First-principles data

With PBEsol+D3(BJ), we obtain for a two-dimensional crystal of MoSTe (+2% uniaxial strain along a shortest lattice vector, other dimensions held) an E_strain of 4.468 meV per atom and a uniaxial stress (tension positive) of 2.236 N/m. With DFT (PBE), we obtain for anti-Ruddlesden-Popper Sr4P2O (I4/mmm) (+3% biaxial strain in the (001) plane) a volume of 27.9 Å³/atom. With SevenNet-0 (machine-learned potential), we obtain for YSn3 (Fm-3m) (remark: without LO-TO splitting) an ω_max(Γ) of 80 cm-1. Calculations on V4GaTe8 (F-43m) with DFT (PBEsol) yield an E_f of -0.35 eV atom⁻¹. With DFT (PBEsol), we obtain for orthorhombic B2Ru (+2% uniaxial strain along [001]) a D(E) averaged from about 0.2 eV below to about 0.2 eV above EF of 0.219 states/eV per atom, an E_strain of 7.271 meV per atom and a stress along the uniaxial loading direction (positive for tension) of 12.86 GPa. As measured, Al2GaN3 (alloy, P63mc) has a band gap of 4.87 eV (film, optical transmittance and reflectance). Calculations on hexagonal Al2GaN3 (No. 186) with HSE06 hybrid DFT yield a calculated lowest direct bandgap of 4.738 eV. With DFT (PBE), we obtain for trigonal Al2LuO6Y (No. 164) a calculated VBM–CBM gap of 3.60 eV. With DFT (PBE), we obtain for tetragonal O6RuSnSr2 (No. 87) (+1.6% uniaxial strain along [001]) a D(E) averaged from about 0.2 eV below to about 0.2 eV above EF of 0.486 states/eV per atom, a degree of spin polarisation around EF of -99.52 %, a largest atomic spin magnetic moment of 1.410 Bohr magnetons, an E_strain of 2.357 meV per atom and a stress along the uniaxial loading direction (positive for tension) of 3.013 GPa. Calculations on orthorhombic ordered NiGe0.5Si0.5 (No. 26) (+1% biaxial strain in the (010) plane, other dimensions held) with r2SCAN meta-GGA yield a D(E) averaged from about 0.2 eV below to about 0.2 eV above EF of 0.259 states/eV per atom. With r2SCAN meta-GGA, we obtain for monoclinic Al3Ga2InN6 (No. 8) a direction-averaged hole mass mh (harmonic mean) of 0.765 m₀. With PBE+D3(BJ), we obtain for hexagonal PbTe2Zn (No. 187) (at 2 GPa) a volumetric change of -9.237 %. Calculations on monoclinic ordered Ge0.4Si0.6 (No. 8) (-3% biaxial strain in the (010) plane) with DFT (PBEsol) yield a mean in-plane stress (negative in compression) of -5.742 GPa. With r2SCAN meta-GGA, we obtain for orthorhombic HfN4Ti2Zr (No. 47) (-0.8% biaxial strain in the (010) plane) a frequency of the lowest Γ-point optical mode (negative values denote imaginary frequencies) of 122.0 cm-1. Calculations on cubic CoSiV (No. 216) (+3% uniaxial strain along [001]) with DFT (PBEsol) yield an E_strain of 9.078 meV per atom and a stress along the uniaxial loading direction (positive for tension) of 7.405 GPa. Calculations on rutile O2W with revPBE yield a D(E) averaged from about 0.2 eV below to about 0.2 eV above EF of 0.254 states/eV per atom. With TPSS, we obtain for rhombohedral AlCuO2 (No. 160) (remark: doubtful) a D(E) averaged from about 0.2 eV below to about 0.2 eV above EF of 0.311 states/eV per atom. With GW (G0W0@PBE), we obtain for monoclinic Ge2S3Sn (No. 8) (remark: doubtful: the gap is so narrow that the bands may be crossed or inverted) a calculated VBM–CBM gap of 0.09 eV. As measured, S (Fddd) has a volume of 25.32 Å³/atom (diffraction). With vdW-DF-cx, we obtain for orthorhombic S (No. 65) a volume of 16.9 Å³/atom. With r2SCAN meta-GGA, we obtain for orthorhombic Al2As2Ga2PSb (No. 39) (-1.5% biaxial strain in the (010) plane) a calculated VBM–CBM gap of 0.90 eV. With SevenNet-0 (machine-learned potential), we obtain for monoclinic AlAs3Ga3N (No. 6) an E_f of -0.28 eV atom⁻¹. With DFT (PBE), we obtain for monoclinic AlGaIn2Se6 (No. 8) an average distance from the Se site to its first coordination shell of 2.679 Å. With DFT (PBEsol), we obtain for rutile HfO2 (+3% uniaxial strain along [110], other dimensions held) an average nearest-neighbor distance ⟨dNN⟩ of 2.085 Å, a shortest bond length from Hf to its first coordination sphere of 2.075 Å and a largest Hf–ligand distance in the first coordination shell of 2.138 Å. With DFT (PBE), we obtain for tetragonal Cu2O2Sr (No. 141) (+3% biaxial strain in the (001) plane) a volume of 15.8 Å³/atom. Calculations on monoclinic Cu5PdSn2 (No. 6) with r2SCAN meta-GGA yield a cell parameter a of 4.774 Å, a lattice parameter b of 4.386 Å, a lattice constant c of 5.506 Å, a mass per unit volume of 9.529 g/cc, an average nearest-neighbor distance ⟨dNN⟩ of 2.630 Å and a ∠(a, c) of the conventional cell of 90.70 deg.